{"compound": "K₃NbSeTe₃", "space_group": "No. 160", "method": "PBEsol", "remark": "without LO-TO splitting", "highest zone-center phonon frequency [cm-1]": 312}
{"compound": "CaGaLa₂", "space_group": "No. 99", "method": "PBEsol", "remark": "without LO-TO splitting", "highest zone-center phonon frequency [cm-1]": 160}
{"compound": "Hg₄S₃Te", "space_group": "No. 160", "system": "in the unit cell of Cd₄S₃Te", "method": "r2SCAN", "remark": "without LO-TO splitting", "highest zone-center phonon frequency [cm-1]": 280}
{"compound": "GaAlN2", "space_group": "P4/mmm", "system": "at 3 GPa", "method": "r2SCAN", "remark": "without LO-TO splitting", "highest zone-center phonon frequency [cm-1]": 686}
{"compound": "Ag₂SrY", "space_group": "No. 123", "method": "PBEsol", "remark": "without LO-TO splitting", "highest zone-center phonon frequency [cm-1]": 141}
{"compound": "Ag₂Br₃Cs", "space_group": "No. 71", "method": "WC", "remark": "without LO-TO splitting", "highest zone-center phonon frequency [cm-1]": 157}
{"compound": "AsIn₇N₂P₄", "space_group": "No. 160", "system": "-2.25% axial strain in the [112̄0] direction", "method": "PET-MAD-S 1.6 (machine-learned potential)", "remark": "without LO-TO splitting", "highest zone-center phonon frequency [cm-1]": 533}
{"compound": "zircon lutetium orthovanadate", "system": "under biaxial strain of +2.4% in the (001) plane", "experiment": "unstrained LuVO4 (I41/amd): highest zone-centre phonon 901 cm⁻¹ (Raman)", "method": "SevenNet-0+D3(BJ) (machine-learned potential)", "remark": "without LO-TO splitting", "highest zone-center phonon frequency [cm-1]": 861}
{"compound": "KLu₂NbO₆", "space_group": "No. 12", "method": "PBEsol", "remark": "without LO-TO splitting", "highest zone-center phonon frequency [cm-1]": 788}
{"compound": "MnAl", "space_group": "P4/mmm", "method": "rVV10", "remark": "without LO-TO splitting", "highest zone-center phonon frequency [cm-1]": 346}
{"compound": "Ge₈InMg₃", "space_group": "No. 166", "method": "r2SCAN", "remark": "without LO-TO splitting", "highest zone-center phonon frequency [cm-1]": 262}
{"compound": "PtAu2", "space_group": "P-3m1", "method": "PBEsol", "remark": "without LO-TO splitting", "highest zone-center phonon frequency [cm-1]": 152}
{"compound": "HfLiZn", "space_group": "No. 187", "method": "PBEsol", "remark": "without LO-TO splitting", "highest zone-center phonon frequency [cm-1]": 433}
{"compound": "Hg₅SSeTe₃", "space_group": "No. 160", "system": "+1% axial strain in the [0001] direction", "method": "PBEsol", "remark": "without LO-TO splitting", "highest zone-center phonon frequency [cm-1]": 239}
{"compound": "TiMoRu3Ni3", "space_group": "P4mm", "method": "PBEsol", "remark": "without LO-TO splitting", "highest zone-center phonon frequency [cm-1]": 256}
{"compound": "Cu₃Mo₃Ru₂", "space_group": "No. 38", "method": "PBEsol", "remark": "without LO-TO splitting", "highest zone-center phonon frequency [cm-1]": 258}
{"compound": "WH", "space_group": "P63/mmc", "system": "-1.5% biaxial strain in the (0001) plane", "method": "PBEsol", "remark": "without LO-TO splitting", "highest zone-center phonon frequency [cm-1]": 1079}
{"compound": "GaLi₃", "space_group": "No. 225", "system": "under biaxial strain of -1.2% in the (110) plane", "method": "LDA", "remark": "without LO-TO splitting", "highest zone-center phonon frequency [cm-1]": 444}
{"compound": "BHf₂Ru₆", "space_group": "No. 225", "method": "HSE06", "remark": "without LO-TO splitting", "highest zone-center phonon frequency [cm-1]": 600}
{"compound": "Ag₄CaP₂", "space_group": "No. 65", "system": "at 2.5 GPa", "method": "HSE06", "remark": "without LO-TO splitting", "highest zone-center phonon frequency [cm-1]": 439}
{"compound": "BY₂", "space_group": "No. 166", "method": "rev-vdW-DF2", "remark": "without LO-TO splitting", "highest zone-center phonon frequency [cm-1]": 424}
{"compound": "LaMnSi", "space_group": "P4/nmm", "method": "SevenNet-0 (machine-learned potential)", "remark": "without LO-TO splitting", "highest zone-center phonon frequency [cm-1]": 321}
{"compound": "HfIr", "space_group": "No. 123", "method": "PBEsol", "remark": "without LO-TO splitting", "highest zone-center phonon frequency [cm-1]": 140}
{"compound": "Al₂W", "space_group": "No. 63", "system": "at 6 GPa", "method": "HSE06", "remark": "without LO-TO splitting", "highest zone-center phonon frequency [cm-1]": 453}